We ran HSE06 on h-boron nitride (at 2 GPa) and found that its calculated lowest direct bandgap is 5.847 eV. As measured, BN (hexagonal (h-BN), P63/mmc) has a smallest direct gap of 6.4 eV (film, 300 K, photocurrent spectroscopy). When cubic spinel cadmium indate (-1.2% (111) biaxial strain) is calculated with DD-RSH-CAM, the calculated lowest direct bandgap is 3.830 eV.